rev-vdW-DF2 predicts that ordered CdS0.5Se0.5 (Amm2, No. 38) (remark: doubtful) has a DOS near EF (about ±0.2 eV) of 0.062 states/eV per atom.

GGA-PBEsol predicts that Li2Fe2PAs (P4mm) has a DOS near EF (about ±0.2 eV) of 0.568 states/eV per atom.

GGA-PBE gives HfTiCN (P4/mmm, No. 123) a ρ0λ averaged over transport directions of 10.26 10⁻¹⁶ Ω m², a bulk resistivity × MFP, basal plane of 10.47 10⁻¹⁶ Ω m², a ρ0λ along c of 9.855 10⁻¹⁶ Ω m², a VRH Poisson's ratio of 0.206, a longitudinal acoustic velocity (polycrystalline average) of 7.336 km s⁻¹ and an aggregate shear-wave velocity VS of 4.466 km s⁻¹. When HfTiCN (alloy, Fm-3m) is measured, the Poisson's ratio is 0.21 (sound velocity).

GGA-PBEsol predicts that Hf3IrSi4 (Pm) has a DOS near EF (about ±0.2 eV) of 0.380 states/eV per atom.